{"formula": "Ga3AlB2N6", "sg": "Cm", "case": "at 12 GPa", "xc": "HSE06@PBE", "theoretical band gap [eV]": 4.45}
{"formula": "stishovite (SiO2)", "sg": "P42/mnm, #136", "case": "+2.4% shear strain between [001] and [100]", "xc": "RPBE", "theoretical band gap [eV]": 5.09, "lab value": "unstrained SiO2 (P42/mnm): optical gap = 8.75 eV (single crystal, 290 K, optical absorption threshold)"}
{"formula": "K2TeO3", "sg": "P-3, #147", "case": "-3% biaxial strain in the (0001) plane", "xc": "LAK", "theoretical band gap [eV]": 3.88}
{"formula": "ordered In0.5Al0.5N", "sg": "P3m1, #156", "xc": "PBE0", "theoretical band gap [eV]": 2.79, "lab value": "In0.5Al0.5N (alloy, wurtzite, P63mc): optical gap = 2.56 eV (film, sputtered on sapphire, degenerate n-type 10^20-10^21 cm-3, Burstein-Moss shifted)"}
{"formula": "beta-CuCl", "case": "+1.6% uniaxial strain along [1-100]", "xc": "DFT (LDA)", "theoretical band gap [eV]": 0.40, "lab value": "unstrained CuCl (F-43m): band gap = 3.4 eV"}
{"formula": "ZrPbSi3Ge5", "sg": "P1, #1", "xc": "MS2", "theoretical band gap [eV]": 0.00}
{"formula": "ordered Ge0.5625Si0.4375", "sg": "Pm, #6", "xc": "AM05", "theoretical band gap [eV]": 0.20}
{"formula": "TiO2", "sg": "P42/nmc, #137", "xc": "DFT-PBEsol", "theoretical band gap [eV]": 2.45, "lab value": "TiO2 (phase not stated): band gap = 3.1 eV (298 K)"}
{"formula": "MoHfS4", "case": "atomically thin sheet", "xc": "DFT (r2SCAN)", "theoretical band gap [eV]": 0.00}
{"formula": "Si2O3H2", "sg": "R-3, #148", "case": "+1.2% uniaxial strain along [0001]", "xc": "HSE06@PBE", "theoretical band gap [eV]": 8.15}
{"formula": "Li2SbOF5", "sg": "P31, #144", "xc": "DFT-PBE", "theoretical band gap [eV]": 2.54}
{"formula": "MnRhNiSn", "sg": "F-43m, #216", "case": "at 20 GPa", "xc": "DFT (LDA)", "theoretical band gap [eV]": 0.00}
{"formula": "ordered Sn0.5Si0.5O2", "sg": "P-421m, #113", "case": "+1.5% biaxial strain in the (001) plane, other dimensions held", "xc": "HSE06@PBE", "theoretical band gap [eV]": 3.34}
{"formula": "Sc2InN3", "sg": "I4/mmm, #139", "xc": "DFT (r2SCAN)", "theoretical band gap [eV]": 0.91}
{"formula": "ordered V3Al0.5In0.5", "sg": "Pm-3, #200", "xc": "DFT (r2SCAN)", "theoretical band gap [eV]": 0.00}
{"formula": "LiBiO3", "sg": "R-3, #148", "xc": "SCAN", "theoretical band gap [eV]": 1.43, "lab value": "LiBiO3 (Pccn): band gap = 1.63 eV"}
{"formula": "Si3GeSn2", "sg": "Imm2, #44", "case": "+2% uniaxial strain along [010], other dimensions held", "xc": "DFT-PBEsol", "theoretical band gap [eV]": 0.00}
{"formula": "HgZnF4", "sg": "I41/amd", "xc": "HSE06@PBE", "theoretical band gap [eV]": 3.59}
{"formula": "TaC", "sg": "P3m1, #156", "xc": "DFT (r2SCAN)", "theoretical band gap [eV]": 0.00}
{"formula": "TiNb2TaC4", "sg": "P2/m, #10", "xc": "optB86b-vdW", "theoretical band gap [eV]": 0.00}
{"formula": "Au", "sg": "Fm-3m", "case": "at 2.5 GPa", "xc": "DFT (LDA)", "theoretical band gap [eV]": 0.00, "lab value": "Au (Fm-3m) at ambient pressure: band gap = 0 eV (a metal, no gap)"}
{"formula": "Al2B3N5", "sg": "C2", "xc": "PBE0@PBE", "theoretical band gap [eV]": 5.25}
{"formula": "TlSe-type TlInS2", "case": "+3% shear strain between [001] and [100]", "xc": "DFT (r2SCAN)", "theoretical band gap [eV]": 1.25, "lab value": "unstrained TlInS2 (C2/c): band gap = 2.2 eV (indirect)"}
{"formula": "GeS2", "sg": "P42/nmc, #137", "case": "-4.5% biaxial strain in the (001) plane", "xc": "HSE06@PBE", "theoretical band gap [eV]": 2.46, "lab value": "unstrained GeS2 (phase not stated): band gap = 3.4 eV"}